| formula | symmetry | lab value | theory | result |
|---|---|---|---|---|
| triclinic Sr₂Pt₇O₁₈ | P1̄, #2 | - | HSE06 | highest O on-site moment magnitude within atom-centered spheres 0.57 μB; highest Pt on-site moment magnitude within atom-centered spheres 0.29 μB |
| orthorhombic Ba₃TiP₃ | Cmce, #64 | - | HSE06 | highest Ti on-site moment magnitude within atom-centered spheres 0.51 μB |
| rhombohedral Cd₂MnNpO₆ | R3̄, #148 | - | HSE06 | highest Mn on-site moment magnitude within atom-centered spheres 4.14 μB; highest Np on-site moment magnitude within atom-centered spheres 1.31 μB |
| orthorhombic ZnFeF₄ | Cmmm, #65 | - | HSE06 | highest Fe on-site moment magnitude within atom-centered spheres 3.48 μB |
| Li7Fe5O12 | C2 | - | HSE06 | highest Fe on-site moment magnitude within atom-centered spheres 4.01 μB; highest O on-site moment magnitude within atom-centered spheres 0.30 μB |
| monoclinic Cs₂LiNiF₆ | C2/m, #12 | - | HSE06 | highest Ni on-site moment magnitude within atom-centered spheres 0.83 μB |
| orthorhombic Sr₂AlV₁₁O₂₂ | Amm2, #38 | - | HSE06 | highest V on-site moment magnitude within atom-centered spheres 1.47 μB |
| monoclinic AgTi₂Se₄ | P2/m, #10 | - | HSE06 | highest Ti on-site moment magnitude within atom-centered spheres 0.53 μB |
| orthorhombic Mg₂NiO₃ | Immm, #71 | - | HSE06 | highest Ni on-site moment magnitude within atom-centered spheres 1.69 μB |
| monoclinic NaGdCoWO₆ | P2₁, #4 | - | HSE06 | highest Gd on-site moment magnitude within atom-centered spheres 6.87 μB; highest Co on-site moment magnitude within atom-centered spheres 2.62 μB |
| monoclinic Ba₅Co₅O₁₃F | Cc, #9 | Ba5Co5O13F (10H, P63/mmc): ordered moment 2.5 μB (for Co, tetrahedral Co4+ site, moments perpendicular to c) | HSE06 | highest Co on-site moment magnitude within atom-centered spheres 3.00 μB; highest O on-site moment magnitude within atom-centered spheres 0.31 μB |
| triclinic InCrSn₂Cl₈ | P1̄, #2 | - | HSE06 | highest Cr on-site moment magnitude within atom-centered spheres 2.74 μB |
| FrMoBr6 | C2/c | - | HSE06 | highest Mo on-site moment magnitude within atom-centered spheres 0.81 μB |
| monoclinic Ag₃CoPd₃O₈ | C2/m, #12 | - | HSE06 | highest Pd on-site moment magnitude within atom-centered spheres 0.53 μB; highest O on-site moment magnitude within atom-centered spheres 0.26 μB |
| monoclinic K₃LaF₇ | Cm, #8 | - | HSE06 | highest F on-site moment magnitude within atom-centered spheres 0.28 μB |
| monoclinic BaMo₂(P₂O₇)₂ | C2/c, #15 | - | HSE06 | highest Mo on-site moment magnitude within atom-centered spheres 1.77 μB |
| cubic BaSrCeFeO₆ | F4̄3m, #216 | - | HSE06 | highest Fe on-site moment magnitude within atom-centered spheres 3.64 μB |
| monoclinic AgGeSeS₂ | C2/m, #12 | - | HSE06 | highest Se on-site moment magnitude within atom-centered spheres 0.22 μB; highest Ag on-site moment magnitude within atom-centered spheres 0.21 μB; highest S on-site moment magnitude within atom-centered spheres 0.13 μB |
| rhombohedral La₂ZnIrO₆ | R3̄, #148 | La2ZnIrO6 (monoclinic double perovskite, P21/c): ordered moment 0.87 μB (for Ir, 1.8 K, neutron powder diffraction) | HSE06 | highest Ir on-site moment magnitude within atom-centered spheres 0.51 μB |
| orthorhombic BaLa₂CoO₅ | Immm, #71 | - | HSE06 | highest Co on-site moment magnitude within atom-centered spheres 2.51 μB |
| trigonal Rb₃KCr₂Cl₉ | P3̄m1, #164 | - | HSE06 | highest Cr on-site moment magnitude within atom-centered spheres 3.11 μB |
| jarosite-type NaV₃(SO₄)₂(OH)₆ | - | - | HSE06 | highest V on-site moment magnitude within atom-centered spheres 1.56 μB |
| triclinic Ag₂CoAlF₇ | P1̄, #2 | - | HSE06 | highest Co on-site moment magnitude within atom-centered spheres 2.66 μB |
| trigonal NaNi(SO₄)₂ | P3̄, #147 | - | HSE06 | highest Ni on-site moment magnitude within atom-centered spheres 1.20 μB |
| Ca3Ni2V3O12 | I-42d | - | HSE06 | highest Ni on-site moment magnitude within atom-centered spheres 1.70 μB; highest V on-site moment magnitude within atom-centered spheres 0.71 μB |
| monoclinic CsCeCr₂O₈ | C2/m, #12 | - | HSE06 | highest Ce on-site moment magnitude within atom-centered spheres 0.94 μB |
| monoclinic BiGaTi₂S₆ | P2₁/m, #11 | - | HSE06 | highest Ti on-site moment magnitude within atom-centered spheres 0.80 μB |
| orthorhombic Ba₃AcMn₂O₈ | Amm2, #38 | - | HSE06 | highest Mn on-site moment magnitude within atom-centered spheres 3.15 μB |
| orthorhombic Cs₂PdAuO₄ | Amm2, #38 | - | HSE06 | highest Pd on-site moment magnitude within atom-centered spheres 0.39 μB; highest O on-site moment magnitude within atom-centered spheres 0.25 μB |
| orthorhombic CuMg₁₄VO₁₆ | Pmmm, #47 | - | HSE06 | highest V on-site moment magnitude within atom-centered spheres 1.95 μB; highest Cu on-site moment magnitude within atom-centered spheres 0.43 μB |
| triclinic MgV₄O₁₀ | P1̄, #2 | - | HSE06 | highest V on-site moment magnitude within atom-centered spheres 0.69 μB |
| triclinic C₁₄H₂₆MnO₂₀S₂ | P1̄, #2 | - | HSE06 | highest Mn on-site moment magnitude within atom-centered spheres 4.30 μB |